Simulation summary

Task: estimate the HSE result for Cs3Ca4F12 (Im-3m).
Answer: calculated energy gap for one spin direction 9.33 eV

Q: What does r²SCAN give for hexagonal ordered Hf2Sn0.5Si0.5C (P-6m2, no. 187)?
A: The unscreened Drude plasma energy is 4.33 eV, the lowest of the three principal unscreened plasma energies is 2.54 eV, the lowest plasmon energy is 19.20 eV, the solar absorptance at zero transmittance is 45 %, the light transmittance τv of a 10 nm layer is 28 % and the hyperbolic spectral bandwidth Δ(ħω) is 0.00 eV.

Q: What does r²SCAN give for Na2HgZnF8 (P-1)?
A: The distance to the convex hull is 32 meV atom⁻¹, the atomization energy per atom is 3.01 eV per atom, the crystallographic density Dx is 4.62 g/cm³ and the formation energy per atom including spin-orbit coupling is -2.087 eV per atom.

Q: What does r²SCAN+rVV10 give for triclinic C17H18BrO2P (P-1, no. 2)?
A: The energy separation between the two highest valence bands is 0.00 eV.

Task: estimate the HSE result for monoclinic PuTiI4 (C2/m, no. 12).
Answer: calculated E_gap 0.47 eV

Q: What does r²SCAN give for Na3Ce2ScS6 (C2/m)?
A: The magnetization M is 0.17 μ_B/atom.

Task: estimate the r²SCAN result for rhombohedral Ta2Nb5Co6 (R-3m, no. 166).
Answer: average Bader volume per Ta atom 15.7 Å3, average Bader volume per Nb atom 14.8 Å3 and average Bader volume per Co atom 13.4 Å3

Q: What does r²SCAN give for tetragonal Sc5Ru4Al (P4/mmm, no. 123)?
A: The stiffness matrix element C11 is 241 GPa, the stiffness matrix element C12 is 77.7 GPa, the stiffness matrix element C13 is 87.6 GPa, the stiffness matrix element C33 is 183 GPa, the stiffness matrix element C44 is 49.1 GPa and the stiffness matrix element C66 is 55.6 GPa.

Q: What does r²SCAN+rVV10 give for AsSe2 (C2/m)?
A: The stiffness matrix element C44 is 3.8 GPa, the stiffness matrix element C55 is 9.2 GPa, the stiffness matrix element C66 is 25.6 GPa, the stiffness matrix element C15 is 3.7 GPa, the stiffness matrix element C25 is -2.0 GPa and the stiffness matrix element C35 is -1.6 GPa.

Q: What does r²SCAN+U give for triclinic Co2Fe3Sb(PO4)6 (P1, no. 1)?
A: The m* of holes at 14° from the c-axis is 6.7 mₑ, the effective hole mass along a direction 21 degrees from the crystallographic b axis is 11 mₑ and the effective hole mass along a direction tilted 12° from the normal to the b–c plane is 23 mₑ.

Q: What does r²SCAN give for tetragonal CaPd4Ge2 (P4_2/mnm, no. 136)?
A: The ratio of absorption cross-section to particle volume for a small sphere suspended in water at wavelengths of 400 to 700 nm is 22 μm²/μm³ and the ratio of absorption cross-section to particle volume for a small sphere suspended in water at wavelengths of 700 to 1350 nm is 4.8 μm²/μm³.

Q: What does r²SCAN give for rhombohedral Ba2Pt3RhO12 (R-3m, no. 166)?
A: The Fermi-level DOS projected onto Ba 5d orbitals (per eV per Ba atom) is 0.040, the Fermi-level DOS projected onto Pt 5d orbitals (per eV per Pt atom) is 0.38, the Fermi-level DOS projected onto Rh 4d orbitals (per eV per Rh atom) is 0.28 and the Fermi-level DOS projected onto O 2p orbitals (per eV per O atom) is 0.26.

Q: What does r²SCAN give for tetragonal ordered Ba0.8Ca0.2F2 (I4/m, no. 87)?
A: The distance to the convex hull is 31 meV atom⁻¹, the atomization energy per atom is 5.43 eV per atom and the crystallographic density Dx is 4.68 g/cm³.

Q: What does r²SCAN+rVV10 give for monoclinic C6H3N3O2S (P2_1/c, no. 14)?
A: The distance to the convex hull is 465 meV atom⁻¹, the atomization energy per atom is 5.05 eV per atom and the crystallographic density Dx is 1.86 g/cm³.

Q: What does r²SCAN+rVV10 shifted to the HSE06 gap give for C15H9ClO2 (P-1)?
A: The calculated E_onset − Eg is 0.05 eV, the optical absorption edge at 10 μm⁻¹ (direct transitions only) is 3.25 eV, the α_direct at λ = 589 nm is 0.00 per μm and the η_max of an ideal 0.5 μm thick solar cell (direct transitions only) is 2.5 %.

Task: estimate the r²SCAN result for orthorhombic Eu2Pt3Si5 (Ibam, no. 72).
Answer: volume per atom 17.6 Å^3/atom
When it is measured, the volume is 17.51 Å³/atom (293 K, diffraction).

Task: estimate the r²SCAN+rVV10 result for 1T-ZrS2.
Answer: band gap pressure coefficient -140 meV/GPa, calculated derivative of the band gap with respect to ln V 4.11 eV, calculated volume deformation potential of the minimum direct band gap 3.52 eV and bulk modulus B 29.4 GPa
In experiments on it, the bulk modulus is 32.7 GPa (powder, synchrotron XRD without pressure medium).

Q: What does r²SCAN give for cubic ScTiRuIr (F-43m, no. 216)?
A: The number of 5d electrons per iridium atom in filled states is 8.0 and the barycentre of the filled part of the Ir 5d band referenced to the Fermi energy is -3.70 eV.

Q: What does r²SCAN give for cubic La12Si6Bi (Im-3, no. 204)?
A: The bismuth electric field gradient (Vzz) is 0.00 ×10²¹ V/m².

Q: What does r²SCAN give for cubic K2LiIrF6 (Fm-3m, no. 225)?
A: The E_coh (SOC) is 4.07 eV per atom.

Task: estimate the r²SCAN result for Sr2ZnUO6 (P21/c).
Answer: number of 3d electrons per zinc atom in filled states 9.9, centroid of the occupied Zn 3d PDOS (E_VBM = 0) -4.47 eV, number of 6d electrons per uranium atom in filled states 1.8, centroid of the occupied U 6d PDOS (E_VBM = 0) -3.34 eV, number of 5f electrons per uranium atom in filled states 2.5 and centroid of the occupied U 5f PDOS (E_VBM = 0) -2.03 eV

Task: estimate the r²SCAN result for YRh7 (Fm-3m).
Answer: volume per atom 14.8 Å^3/atom

Task: estimate the r²SCAN result for hexagonal Sc4InC2S (P-6m2, no. 187).
Answer: average net Bader charge per Sc atom 1.71 e, average net Bader charge per In atom -1.04 e, average net Bader charge per C atom -2.21 e and average net Bader charge per S atom -1.38 e

Q: What does r²SCAN give for MgAu2Zn2 (I4/mmm)?
A: The hyperbolic spectral bandwidth Δ(ħω) is 0.00 eV and the mean imaginary dielectric constant ε₂ due to interband transitions at wavelengths of 800 to 2500 nm is 42.

Q: What does r²SCAN+rVV10 give for Li2Cd3Br8 (C2/m)?
A: The electron density-of-states effective mass is 0.32 mₑ, the effective conduction band density of states (300 K) is 4.6e+18 per cm³, the gap to the next-higher conduction band is 0.66 eV, the hole eff. mass is 1.9 mₑ, the hole density-of-states effective mass is 5.2 mₑ and the hole effective density of states (Nv) at 300 K is 2.9e+20 per cm³.

Task: estimate the r²SCAN result for tetragonal Rh5Cu2GaB2 (P4/mbm, no. 127).
Answer: hyperbolic spectral bandwidth Δ(ħω) 0.00 eV and mean imaginary dielectric constant ε₂ due to interband transitions at wavelengths of 800 to 2500 nm 38

Task: estimate the r²SCAN shifted to the HSE06 gap result for monoclinic Na2SrHgF8 (P2/m, no. 10).
Answer: calculated E_onset − Eg 0.06 eV, optical absorption edge at 10 μm⁻¹ (direct transitions only) 1.64 eV, α_direct at λ = 589 nm 14 per μm and η_max of an ideal 0.5 μm thick solar cell (direct transitions only) 27.0 %

Q: What does r²SCAN+rVV10 give for Cs5NpSe6 (C2/m)?
A: The heat of formation is -1.27 eV per atom.

Task: estimate the r²SCAN result for orthorhombic YbIrO3 (Cmcm, no. 63).
Answer: μ_Yb 0.71 μ_B and μ_Ir 0.14 μ_B

Q: What does r²SCAN give for orthorhombic Y2RhSi3 (Fmmm, no. 69)?
A: The real permittivity ε′ at 633 nm is 4.0 and the ε2 at 633 nm is 18.

Q: What does r²SCAN give for trigonal Hf10Ge7 (P-31m, no. 162)?
A: The volume per atom is 18.7 Å^3/atom.

Task: estimate the r²SCAN result for Sn-119 Moessbauer spectrometry of orthorhombic Sr3Pd2Sn3 (Cmcm, no. 63).
Answer: average isomer shift relative to CaSnO3 or SnO2 1.99 mm/s